HSE run on Mo2WS5Te in P3m1, No. 156 finished: calculated widest gap near the Fermi level = 0.283 eV, calculated gap between filled and empty levels = 0.283 eV
HSE run on ordered Mg0.75Zn0.25S in P-43m, No. 215, selenium dopant on a sulfur site, substituted fraction x = 1/16 finished: calculated widest gap near the Fermi level = 3.964 eV, calculated gap between filled and empty levels = 3.964 eV
HSE run on Al3Ga4P3As4 in Imm2, No. 44 finished: calculated widest gap near the Fermi level = 2.012 eV, calculated gap between filled and empty levels = 2.012 eV
HSE run on CoMgF5 in C2/c, No. 15 (remark: not the ground state) finished: calculated widest gap near the Fermi level = 3.805 eV, calculated gap between filled and empty levels = 3.805 eV, largest spin moment on one atom = 3.324 μB
LDA run on GaB4P4Sb in I-4, No. 82, neutral gallium-on-antimony antisite defect, 40-site supercell finished: calculated widest gap near the Fermi level = 0.805 eV, calculated gap between filled and empty levels = 0.000 eV
TPSSh run on ordered Cd0.125Hg0.5Zn0.375S in P3m1, No. 156 finished: calculated widest gap near the Fermi level = 0.903 eV, calculated gap between filled and empty levels = 0.903 eV
HSE run on Cs4RhO4 in C2/m, P substituting for O, 1 in 16 finished: calculated widest gap near the Fermi level = 1.416 eV, calculated gap between filled and empty levels = 1.416 eV, net spin moment of the cell = 9 μB, largest spin moment on one atom = 1.532 μB
B3PW91 run on Si2CN4 in Aea2 finished: calculated widest gap near the Fermi level = 6.171 eV, calculated gap between filled and empty levels = 6.171 eV
TASK run on FeThH6 in R-3m, No. 166, lutetium dopant on a thorium site, substituted fraction x = 1/4 finished: calculated widest gap near the Fermi level = 1.277 eV, calculated gap between filled and empty levels = 0.000 eV
TASK run on O1-NiO2, germanium dopant on a nickel site, substituted fraction x = 1/9 finished: calculated widest gap near the Fermi level = 1.311 eV, calculated gap between filled and empty levels = 1.311 eV
r2SCAN+D3(BJ)-ATM run on ordered Mg0.125Cd0.5Zn0.375S in Cm, No. 8, neutral missing sulfur atom (site 8 of 8), 32-site supercell finished: calculated widest gap near the Fermi level = 1.949 eV, calculated gap between filled and empty levels = 1.949 eV
HSE run on TaLaO4 in Cmc21, No. 36, bismuth dopant on a tantalum site, substituted fraction x = 1/4 finished: calculated widest gap near the Fermi level = 3.984 eV, calculated gap between filled and empty levels = 3.984 eV
GGA-PBEsol run on Ta4Ba5O15 in P-3m1, No. 164, manganese dopant on a tantalum site (3-fold site), substituted fraction x = 1/4 finished: calculated widest gap near the Fermi level = 1.087 eV, calculated gap between filled and empty levels = 0.000 eV; vs experiment: undoped Ta4Ba5O15 (P-3m1): band gap = 4.5 eV (powder, diffuse reflectance)
HSE run on AlGa5N5As in P3, No. 143, indium dopant on a gallium site (site 3 of 3), 20% In doping finished: calculated widest gap near the Fermi level = 2.150 eV, calculated gap between filled and empty levels = 2.150 eV
HSE run on K3PtH5 in P4/mbm, Au substituting for Pt, 1 in 4 finished: calculated widest gap near the Fermi level = 3.126 eV, calculated gap between filled and empty levels = 0.700 eV, net spin moment of the cell = 1 μB, largest spin moment on one atom = 0.089 μB
HSE run on pyrochlore-type In2Si2O7, copper dopant on a silicon site, substituted fraction x = 1/8 (remark: doubtful) finished: calculated widest gap near the Fermi level = 1.351 eV
rSCAN run on ordered MgIn1.5Ga0.5O4 in R-3m, No. 166 finished: calculated widest gap near the Fermi level = 2.647 eV, calculated gap between filled and empty levels = 2.647 eV
HSE06+D3(BJ) run on beta-GaS finished: calculated widest gap near the Fermi level = 2.224 eV, calculated gap between filled and empty levels = 2.224 eV; vs experiment: band gap = 2.59 eV (beta polytype, hexagonal, 77 K)
MS0 run on thortveitite-type Lu2Si2O7, hafnium dopant on a lutetium site, substituted fraction x = 1/6 finished: calculated widest gap near the Fermi level = 4.666 eV, calculated gap between filled and empty levels = 0.282 eV; vs experiment: undoped Lu2Si2O7 (C2/m): optical gap = 7.15 eV (10 K, exciton peak in synchrotron VUV luminescence excitation)
HSE run on LiH2AsOF6 in Imma, Ag substituting for Li, 1 in 4 finished: calculated widest gap near the Fermi level = 4.891 eV, calculated gap between filled and empty levels = 4.891 eV
HSE12s run on GaRuSr4O8 in Cmmm, No. 65, neutral missing oxygen atom (next to 1 Ga), 28-site supercell (remark: not the ground state; doubtful) finished: calculated widest gap near the Fermi level = 2.098 eV
HISS run on kesterite-type SnZnCu2Se4, lithium dopant on a copper site (site 1 of 2), substituted fraction x = 1/8 (remark: doubtful) finished: calculated widest gap near the Fermi level = 1.558 eV; vs experiment: undoped SnZnCu2Se4 (tetragonal (kesterite or stannite), I-4): band gap = 0.95 eV (300 K, spectroscopic ellipsometry)
HSE run on Cd6S2Se3Te in Cm, No. 8 finished: calculated widest gap near the Fermi level = 1.247 eV, calculated gap between filled and empty levels = 1.247 eV
HSEsol run on In4Al2P3As3 in P3m1, Si substituting for Al (site 1 of 2), 1 in 8 (remark: doubtful) finished: calculated widest gap near the Fermi level = 0.463 eV, net spin moment of the cell = 0.000 μB, largest spin moment on one atom = 0.000 μB